At the GW (G0W0 from PBE) level, wurtzite GaAs (P63mc) shows a calculated smallest direct gap of 0.954 eV. Experimentally, GaAs (sphalerite, F-43m) has a band gap of 1.43 eV (at Γ).

According to PBEsol, Ag3ClBr2 (P-6m2) has a mean distance to the nearest neighbour of 2.793 Å, a lattice constant a of 3.989 Å, a lattice constant c of 9.725 Å and a mean distance from the Ag site to its 6 nearest neighbours of 2.818 Å.

At the PBE+D3(BJ) level, a free-standing 2D crystal of Mo2Nb2Se3Te5 (remark: doubtful) shows a work function of 4.72 eV.

At the PBE level, hexagonal magnesium monosulfide (MgS) (P63mc) shows a volume of 23.1 Å³/atom. In experiments on MgS (Fm-3m), the volume is 17.61 Å³/atom (diffraction).

At the vdW-DF-cx level, Al4C2Sn (R3m) shows a formation energy of 0.09 eV/atom.

At the LDA level, hexagonal TiGeC2 (P63mc) shows a hole mass (harmonic mean over directions) of 1.476 m_e.

At the r2SCAN level, trigonal Sc2InN3 (P-3m1) (+1% isotropic strain within the (10-10) plane) shows a lowest optical phonon at the zone centre (negative if imaginary) of 74.95 cm⁻¹, a mean electronic relative permittivity of 8.531 and a long-wavelength refractive index (mean over directions) of 2.921.

At the r2SCAN level, hexagonal Hf5ZrN6 (P-6m2) (P = 8 GPa) shows a lattice constant a of 3.114 Å, a lattice constant c of 16.14 Å, a density of 13.08 g/cm³, a mean distance to the nearest neighbour of 2.240 Å, a shortest distance from Hf to its first shell of neighbours of 2.232 Å and a longest distance from Hf to its first shell of neighbours of 2.245 Å.